Simulation summary

Ag$_6$InSn intermetallic [No. 187], Ga-for-Sn substitution, site fraction 1/6
functional: HSE06
density of states within about 0.4 eV of the Fermi level: 0.252 states/eV per atom

Au2Cu [Pnma], (010) surface, 6.0 Å film
functional: PBEsol
work function: 5.10 eV

La2Pd6Sn [P-3m1], (10-11) surface, 3.9 Å film
functional: r2SCAN
surface energy: 1.14 J/m²

MnCo$_4$Ni$_4$ intermetallic, (100)-oriented film, approximately 11 Å thick, indexed in the ordered unit cell, with Fe on the outermost Ni sites
functional: vdW-DF2
density of states within about 0.2 eV of the Fermi level: 1.475 states/eV per atom
spin polarisation near the Fermi level: -33.68 %
largest spin moment on one atom: 2.745 μB

SnPtSe$_4$ (tin platinum selenide) [No. 12], isolated sheet, 1 ML
functional: rev-vdW-DF2
hole mass (harmonic mean over directions): 0.422 m_e

ordered MgS$_{0.5}$Te$_{0.5}$ [No. 122]
functional: BLYP
formation energy: -1.32 eV per atom

HfZr$_2$Fe$_2$Co$_7$ intermetallic [No. 5]
functional: r2SCAN
density: 9.098 g/cm³
mean distance to the nearest neighbour: 2.480 Å
lattice constant a: 8.526 Å
lattice constant b: 4.736 Å
lattice constant c: 8.525 Å
β of the conventional cell: 110.2 °

CaTi2O4-type magnesium aluminium oxide, W-for-Al substitution, site fraction 1/12
functional: PBEsol
net spin moment of the cell: 3 μB
largest spin moment on one atom: 1.513 μB

Al$_2$TeSe$_4$(100) slab [No. 87], film thickness 11.2 Å
functional: HSE06
surface energy: 0.18 J/m²

SrAl$_2$S$_4$ (strontium thioaluminate) [No. 66], Ge-for-Al substitution, site fraction 1/12
functional: PBEsol
substitution energy: 2.91 eV

Pb$_2$HgSnSe$_4$ (lead mercury tin selenide) [No. 10]
functional: r2SCAN
mean distance from Se to its 6 nearest neighbours: 3.015 Å

YGa$_3$Al$_2$ intermetallic [No. 164], (10-10) surface, film thickness 11.7 Å
functional: LDA
work function: 4.37 eV

CaMg$_2$Cu$_2$ intermetallic [No. 36], (110) surface, film thickness 8.1 Å
functional: HSE06
remark: doubtful: it includes the strain energy of another functional's geometry
surface energy: 0.91 J/m²

YScPd intermetallic [No. 189], (10-10) surface, film thickness 12.2 Å
functional: r2SCAN
calculated band gap: 0.00 eV

BaZn intermetallic [No. 221], (110) surface, film thickness 22.6 Å
functional: PBEsol
work function: 2.56 eV

ZrNaRb$_2$OF$_5$(100) slab [No. 107], film thickness 12.3 Å
functional: r2SCAN
calculated smallest direct gap: 5.173 eV

Ca$_2$AuGa intermetallic [No. 225], Cd-for-Ga substitution, site fraction 1/8
functional: PET-OMat-S (machine-learned potential)
substitution energy: 0.03 eV

monoclinic zinc diphosphide, Be-for-P substitution (site 1 of 4), site fraction 1/32
functional: PET-OMat-S (machine-learned potential)
substitution energy: 1.32 eV

Ga$_5$In$_3$N$_4$As$_4$ [No. 156]
functional: r2SCAN+D3(BJ)-ATM+SOC
formation energy: -0.06 eV per atom

stannite copper iron tin sulphide(100) slab, film thickness 13.5 Å
functional: PBEsol+DMFT
remark: not the ground state
largest lasting moment of a d shell in the paramagnet: 3.041 μB
largest instantaneous moment of a d shell: 3.150 μB

WRu$_2$Ir intermetallic [No. 63]
functional: rev-vdW-DF2
calculated band gap: 0.00 eV

ZnTe (zinc telluride) [No. 216], Cd-for-Zn substitution, doped with 3.7% cadmium
functional: DD-RSH-CAM
remark: doubtful: the k-mesh, or the interpolation on it, may be too coarse
calculated widest gap near the Fermi level: 2.508 eV
calculated gap between filled and empty levels: 2.508 eV
observed: undoped ZnTe (F-43m): band gap 2.26 eV

TiTaCu [P4/nmm]
functional: r2SCAN
density of states within about 0.4 eV of the Fermi level: 0.896 states/eV per atom

SnCs$_2$Cl$_4$Br$_2$ [No. 139], Te-for-Cl substitution, site fraction 1/16
functional: MACE-MPA-0 (machine-learned potential)
substitution energy: 2.59 eV